Task: estimate the DFT-PBEsol result for the zinc aluminum bismuth oxide Zn2AlBiO6 (R3).
Answer: electron band mass 0.20 m_0

Q: What does HISS give for the manganese silicide Mn4Si7 (P-4c2) (uniaxial [001] strain of +1.6%, laterally clamped) (remark: doubtful)?
A: The directionally averaged hole effective mass (harmonic mean) is 1.452 m_0.

Task: estimate the DFT (r2SCAN) result for the bismuth vanadium chloride BiVCl6 (R-3) (under uniaxial strain of -1% in the [0001] direction).
Answer: magnetic moment per atom 0.25 μ_B/atom

Task: estimate the r2SCAN+rVV10 result for the manganese copper oxide Mn7CuO8 (P4/mmm) (remark: not the ground state).
Answer: formation enthalpy -1.76 eV/atom

Q: What does DFT-PBEsol give for intermetallic NaSrHgBi (F-43m) (-1.5% equibiaxial strain in (001))?
A: The calculated minimum direct band gap is 0.296 eV.

Experiment gives Co2B (I4/mcm) at ambient pressure a volume of 8.85 Å³/atom (diffraction).
Q: What does DFT (r2SCAN) give for dicobalt boride (Co2B) (I4/mcm) (at 5 GPa)?
A: The atomic volume is 8.4 Å³ per atom.

Experiment gives unstrained MoNi4 (I4/m) a band gap of 0 eV (metallic, no gap).
Q: What does mBEEF give for intermetallic MoNi4 (I4/m) (+2% equibiaxial strain in (110))?
A: The calculated band gap is 0.00 eV.

Q: What does DFT-PBEsol give for ordered Sr0.5Ca0.5S2 (C2/m)?
A: The Voigt–Reuss–Hill shear modulus is 11.88 GPa, the aggregate Young's modulus Y (VRH) is 32.85 GPa, the polycrystalline Poisson's ratio ν (Hill average) is 0.383, the isotropic aggregate VP is 4.619 km/s and the transverse wave speed cT in a polycrystalline solid is 2.011 km/s.

Q: What does hybrid DFT (HSE06) give for ordered Ga0.5In0.5P0.5As0.5 (Ima2)?
A: The calculated band gap is 1.09 eV.

Task: estimate the PET-OMat-S (machine-learned potential) result for Rb3ReH6 (Fm-3m).
Answer: atomic volume 18.1 Å³ per atom

Task: estimate the PBEsol+DMFT result for the magnesium vanadium oxide Mg2VO3 (Immm) (under uniaxial strain of -2% in the [010] direction).
Answer: calculated band gap 3.34 eV

Task: estimate the PET-OMat-S (machine-learned potential) result for intermetallic Y3Co2Zn (P4/mmm).
Answer: K0 69 GPa

Q: What does DFT (LDA) give for intermetallic VRuCoGa (P4mm)?
A: The density of electronic states g(E) within roughly 0.2 eV on either side of the Fermi level is 1.113 states/eV per atom, the Fermi velocity averaged over the Fermi surface is 1.768 10⁵ m/s and the largest atomic spin magnetic moment is 0.000 μB.

Task: estimate the EAM (force field) result for Ni5Ag4 (I4/mmm).
Answer: K0 119 GPa

Q: What does GW (G0W0@r2SCAN) give for the lanthanum indium tungsten oxide LaInWO6 (P312)?
A: The calculated band gap is 4.30 eV.

Q: What does DFT (LDA) give for tungsten diarsenide (WAs2) (C2/m) (+2.4% equibiaxial strain in (100))?
A: The atomic volume is 16.9 Å³ per atom.

Q: What does DFT (LDA) give for SrZnSi2O6 (R-3) (lattice parameters set to SrZnC2O6 values)?
A: The directionally averaged hole effective mass (harmonic mean) is 1.923 m_0.

Q: What does HISS give for intermetallic Ta2CrRu (P4/mmm)?
A: The Debye temperature derived from elastic moduli is 424.4 K.

Experiment gives MgAl2O4 (Fd-3m) a density of 3.6 g/cm³.
Q: What does hybrid DFT (HSE06) give for magnesium aluminium oxide (MgAl2O4) (R3m)?
A: The cell length a is 5.709 Å, the c-axis lattice parameter is 55.97 Å, the volumetric mass density is 3.589 g/cm³, the avg. NN distance rNN is 1.898 Å, the minimum first-shell coordination distance d_min of Al is 1.804 Å and the maximum first-shell bond length around aluminum is 2.038 Å.

Q: What does DFT-PBEsol give for Co3Pd5 (P4/mmm) (-1.5% biaxial strain in the (001) plane)?
A: The strain-induced change in total energy is 5.002 meV/atom and the mean in-plane stress σ∥ (positive = tensile) is -4.260 GPa.

Q: What does DFT (r2SCAN) give for the chromium copper zinc nitride CrCu2ZnN (P4/mmm) (-4.5% equibiaxial strain in (001))?
A: The magnetic moment per atom is 0.61 μ_B/atom.

Task: estimate the DFT (LDA) result for intermetallic FePdCu2 (I-4m2).
Answer: magnetic moment per atom 0.80 μ_B/atom

Task: estimate the DFT-PBEsol result for the barium lanthanum tantalum oxide Ba2LaTaO6 (R-3) (at 6 GPa).
Answer: atomic volume 15.3 Å³ per atom

Q: What does DFT (r2SCAN) give for the cesium tantalum vanadium nitride Cs4TaV3N8 (P-4m2)?
A: The electron band mass is 0.32 m_0.

Task: estimate the GW (G0W0@r2SCAN) result for LaSO (Cmce) (+3.6% shear strain between [100] and [001]).
Answer: calculated minimum direct band gap 3.858 eV

Task: estimate the r2SCAN+D3(BJ) result for ordered Hf0.6Ti0.4SSe (Cm).
Answer: minimum first-shell coordination distance d_min of Se 2.505 Å and maximum first-shell bond length around selenium 2.701 Å

Task: estimate the DFT-PBEsol result for lead zinc tungstate (Pb2ZnWO6) (Fm-3m).
Answer: electron band mass 1.37 m_0

Task: estimate the DFT (r2SCAN) result for the zirconium vanadium nitride Zr2VN3 (Immm) (under uniaxial strain of +0.5% in the [100] direction).
Answer: magnetic moment per atom 0.34 μ_B/atom

Task: estimate the PBEsol+DMFT result for CoPtAl2 (P21) (-0.75% uniaxial strain along [100]).
Answer: maximum long-time d-shell magnetic moment in the paramagnetic phase 0.415 μB, largest instantaneous d-shell magnetic moment 1.383 μB and quasiparticle mass enhancement 1.565

Q: What does DFT (r2SCAN) give for ordered SrSe0.25Te0.75 (Cmmm)?
A: The calculated minimum direct band gap is 2.149 eV.

Task: estimate the PBE0+SOC result for Li2SiTeO6 (R3).
Answer: calculated band gap 6.49 eV

Task: estimate the DFT (r2SCAN) result for intermetallic Pt4NiCu3 (P4/mmm) (uniaxial [100] strain of +3%, laterally clamped).
Answer: calculated band gap 0.00 eV